Within HSE06@PBE, Au1 K5 Sb2 in R-3m is found to have a calculated smallest direct gap of 1.527 eV.

Within PBEsol, Fe2Co4PbSi in R-3m is found to have a magnetic moment per atom of 1.18 μB/atom.

Al1 Ga2 P2 Sb1 in Imm2 (biaxial ε∥ = -1.5%, (001) plane) was studied in PBEsol, where its maximum distance from Ga to its first-shell neighbors equals 2.568 Å and its perpendicular strain ε⊥ along the (001) normal equals 1.395 %.

wurtzite boron nitride (biaxial ε∥ = -3%, (10-10) plane) was studied in PET-OMAD-S (machine-learned potential) (remark: without LO-TO splitting), where its maximum zone-center phonon frequency (no LO-TO splitting) equals 1165 cm-1. In experiments on unstrained BN (hexagonal, AA' stacking, P63/mmc), the highest zone-centre phonon is 1366 cm⁻¹ (Raman spectroscopy).

Within PBE, Ba3 O9 Sn1 Ti2 in Cmmm is found to have a maximum distance from Ti to its first-shell neighbors of 2.044 Å.

Within PBE+D3(BJ), SnS2 in Imma is found to have a theoretical density of 4.359 g/cc, a mean nearest-neighbour (NN) spacing of 2.522 Å, a unit-cell edge length a of 7.602 Å, a b lattice parameter of 8.515 Å, a c-axis length of 8.608 Å and a min. NN distance for Sn of 2.511 Å. Experiment gives SnS2 (P-3m1) a density of 4.5 g/cm³ (288 to 298 K).

Within PET-MAD-S 1.6 (machine-learned potential), Sc3TiN4 in Pm-3m is found to have a bulk modulus B0 of 225 GPa.

C4 Mo2 Ta1 W1 in P-6m2 (uniaxial strain ∥ [1-100]: -1.5%) was studied in PBEsol, where its mean ε_trans equals 0.620 %.

Within PET-MAD-S 1.6 (machine-learned potential), platinum dialuminide in Fm-3m (cell parameters taken from PtIn2) (remark: without LO-TO splitting) is found to have a maximum zone-center phonon frequency (no LO-TO splitting) of 169 cm-1.

MgZn6O7 in C2/m (-2.4% uniaxial strain along [010]) was studied in rigid-ion Morse (force field), where its ΔE vs. the undeformed cell equals 4.970 meV/atom and its uniaxial stress (tension positive) equals -7.407 GPa.

Within RPBE, a sheet of S1 Se3 W2 (remark: doubtful) is found to have a me* of 0.44 mₑ.

Ba1 O9 Ru3 Sr2 in Cmmm was studied in PBE, where its density of states within about 0.4 eV of the Fermi energy equals 0.544 states/eV per atom, its degree of spin polarisation around EF equals -4.45 % and its maximum local spin moment equals 1.296 Bohr magnetons.